Calculated properties

Calculations on TaSi4C5 [P3m1] with PET-OMat-S (machine-learned potential) yield an elastic constant C44 of 82.23 GPa, a Poisson's ratio (Hill average) of 0.247, a longitudinal speed of sound in a polycrystal of 8.299 km/s, a transverse speed of sound in a polycrystal of 4.810 km/s and an elastic Debye temperature of 709.4 K. With PBE, we obtain for perovskite-type Mn₄C [Pm3̄m] (in the unit cell of Mn₄N) (remark: doubtful) an elastic constant C44 of 127.2 GPa, a largest spin moment on one atom of 3.207 μB, a Poisson's ratio (Hill average) of 0.217, a longitudinal speed of sound in a polycrystal of 7.731 km/s, a transverse speed of sound in a polycrystal of 4.647 km/s and an elastic Debye temperature of 699.8 K. Calculations on GaAlNP [R3m] with LDA yield an elastic constant C44 of 55.58 GPa, a Poisson's ratio (Hill average) of 0.285, a Vickers hardness (empirical estimate) of 8.673 GPa, a longitudinal speed of sound in a polycrystal of 7.002 km/s, a transverse speed of sound in a polycrystal of 3.839 km/s and an elastic Debye temperature of 515.6 K. Calculations on HfZr₂SiO₈ [I4̄2m] with PET-OMat-S (machine-learned potential) yield an elastic constant C44 of 18.76 GPa and a Poisson's ratio (Hill average) of 0.394. Calculations on Mn₂Pd₃Ni₃ [P4mm] with PET-OMat-S (machine-learned potential) yield an elastic constant C44 of 99.21 GPa. Calculations on Pb4C3Ge [P-4m2] with PET-OMAD-S (machine-learned potential) yield an elastic constant C44 of 39.07 GPa, a Poisson's ratio (Hill average) of 0.309, a longitudinal speed of sound in a polycrystal of 3.459 km/s, a transverse speed of sound in a polycrystal of 1.818 km/s and an elastic Debye temperature of 218.7 K. With SevenNet-0 (machine-learned potential), we obtain for ordered Hf₀.₅Ti₀.₅N [P6̄m2] an elastic constant C44 of 113.2 GPa, a Poisson's ratio (Hill average) of 0.311, a longitudinal speed of sound in a polycrystal of 6.673 km/s, a transverse speed of sound in a polycrystal of 3.491 km/s and an elastic Debye temperature of 527.4 K. Calculations on β-LiPb [Pm3̄m] with PBEsol yield an elastic constant C44 of 17.31 GPa, a Poisson's ratio (Hill average) of 0.324, a longitudinal speed of sound in a polycrystal of 2.602 km/s, a transverse speed of sound in a polycrystal of 1.328 km/s and an elastic Debye temperature of 158.9 K. Calculations on InBNAs [R3m] with PET-OMat-S (machine-learned potential) yield an elastic constant C44 of 26.61 GPa. With SevenNet-l3i5 (machine-learned potential), we obtain for Sr2AsNbO6 [P4/mmm] an elastic constant C44 of 51.02 GPa. Calculations on ordered Sc₀.₅Al₀.₅N [P3m1] with PET-OMat-S (machine-learned potential) yield an elastic constant C44 of 63.42 GPa, a Poisson's ratio (Hill average) of 0.326, a longitudinal speed of sound in a polycrystal of 8.508 km/s, a transverse speed of sound in a polycrystal of 4.324 km/s and an elastic Debye temperature of 620.2 K. With GFN1-xTB (tight binding), we obtain for Ga₂AlP₂As [P3m1] an elastic constant C44 of 31.58 GPa. Calculations on Mn₃AuZn₂ [P3̄m1] with SevenNet-l3i5 (machine-learned potential) yield an elastic constant C44 of 28.69 GPa. Calculations on cuprite Cu₂O with r²SCAN yield an elastic constant C44 of 6.95 GPa, a Poisson's ratio (Hill average) of 0.468, a longitudinal speed of sound in a polycrystal of 4.792 km/s, a transverse speed of sound in a polycrystal of 1.184 km/s and an elastic Debye temperature of 171.9 K. In experiments on it, the C44 is 10.9 GPa (4 K, ultrasonic pulse echo), the Poisson's ratio is 0.453 (Cu2O type, 293 K, Hill average from single-crystal elastic constants, ultrasonic pulse), the longitudinal speed of sound is 4.5 km/s (single crystal) and the Debye temperature is 187.8 K (cubic, single crystal, 293 K, from elastic constants, from Hill average of single-crystal elastic constants, ultrasonic pulse). Calculations on ordered AgGa₁.₅Al₁.₅ [P4̄m2] with PET-MAD-S 1.6 (machine-learned potential) yield an elastic constant C44 of 6.99 GPa, a Poisson's ratio (Hill average) of 0.429, a longitudinal speed of sound in a polycrystal of 3.942 km/s, a transverse speed of sound in a polycrystal of 1.390 km/s and an elastic Debye temperature of 184.6 K. Calculations on CuCoNi [I4mm] with EAM (force field) yield an elastic constant C44 of 104.3 GPa, a Poisson's ratio (Hill average) of 0.304, a longitudinal speed of sound in a polycrystal of 5.316 km/s, a transverse speed of sound in a polycrystal of 2.820 km/s and an elastic Debye temperature of 418.6 K. With EAM (force field), we obtain for CoNi2Al [R-3m] (remark: doubtful: it relaxed to a cell whose proportions differ from the given one's by over 8%) an elastic constant C44 of 30.60 GPa, a Poisson's ratio (Hill average) of 0.331, a longitudinal speed of sound in a polycrystal of 4.890 km/s, a transverse speed of sound in a polycrystal of 2.459 km/s and an elastic Debye temperature of 357.4 K. With PET-OMat-S (machine-learned potential), we obtain for Sc₂YN₃ [I4/mmm] (in the unit cell of Sc₂InN₃) an elastic constant C44 of 142.5 GPa, a Poisson's ratio (Hill average) of 0.212, a longitudinal speed of sound in a polycrystal of 9.062 km/s, a transverse speed of sound in a polycrystal of 5.477 km/s and an elastic Debye temperature of 786.1 K. With PBE+D4, we obtain for ordered In₀.₅Ga₀.₅Sb [P3m1] (remark: doubtful) an elastic constant C44 of 18.69 GPa, a Poisson's ratio (Hill average) of 0.284, a Vickers hardness (empirical estimate) of 3.501 GPa, a longitudinal speed of sound in a polycrystal of 3.721 km/s, a transverse speed of sound in a polycrystal of 2.045 km/s and an elastic Debye temperature of 213.7 K. With MACE-MPA-0 (machine-learned potential), we obtain for ordered HfS₁.₇₅Te₀.₂₅ [R3m] an elastic constant C44 of 23.75 GPa. Calculations on W with PBEsol+SOC yield an elastic constant C44 of 155.2 GPa. When it is measured, the C44 is 152 GPa (single crystal, 298 K). Calculations on rock salt GeC [Fm3̄m] with PBE yield an elastic constant C44 of 114.6 GPa. With PBEsol, we obtain for InBNP [P3m1] (remark: doubtful) an elastic constant C44 of 48.72 GPa, a Poisson's ratio (Hill average) of 0.266, a longitudinal speed of sound in a polycrystal of 6.773 km/s, a transverse speed of sound in a polycrystal of 3.825 km/s and an elastic Debye temperature of 529.2 K. Calculations on In₆P₃As₂Sb [P4̄m2] with PBEsol (remark: doubtful) yield an elastic constant C44 of 34.81 GPa, a Poisson's ratio (Hill average) of 0.312, a Vickers hardness (empirical estimate) of 3.771 GPa, a longitudinal speed of sound in a polycrystal of 4.169 km/s, a transverse speed of sound in a polycrystal of 2.181 km/s and an elastic Debye temperature of 239.9 K. Calculations on AuGaAl [F4̄3m] with PBEsol yield an elastic constant C44 of 40.20 GPa. With MACE-MPA-0+D3(BJ) (machine-learned potential), we obtain for ordered In₀.₇₅Ga₀.₂₅Se₀.₇₅S₀.₂₅ [P3m1] an elastic constant C44 of 11.70 GPa and a Poisson's ratio (Hill average) of 0.272. Calculations on TaAs [I4₁md] with PET-OMAD-S (machine-learned potential) yield an elastic constant C44 of 89.40 GPa. Calculations on Sr₄Hf₃O₁₀ [I4/mmm] with SevenNet-0 (machine-learned potential) yield an elastic constant C44 of 66.08 GPa, a Poisson's ratio (Hill average) of 0.265, a longitudinal speed of sound in a polycrystal of 6.036 km/s, a transverse speed of sound in a polycrystal of 3.411 km/s and an elastic Debye temperature of 460.8 K. With MACE-MPA-0 (machine-learned potential), we obtain for Mn2GaAlGe2 [P4mm] an elastic constant C44 of 49.13 GPa. With MACE-MPA-0 (machine-learned potential), we obtain for Ba₂TiTaO₆ [P4/mmm] an elastic constant C44 of 88.73 GPa. Calculations on bcc Rb with PBE+D4 yield an elastic constant C44 of 2.11 GPa and a Poisson's ratio (Hill average) of 0.354. When it is measured, the C44 is 1.64 GPa (single crystal, 298 K) and the Poisson's ratio is 0.29 (bcc). Calculations on FeCo2Ni [P4mm] with SevenNet-0 (machine-learned potential) yield an elastic constant C44 of 99.41 GPa, a Poisson's ratio (Hill average) of 0.326, a longitudinal speed of sound in a polycrystal of 5.449 km/s, a transverse speed of sound in a polycrystal of 2.766 km/s and an elastic Debye temperature of 417.4 K.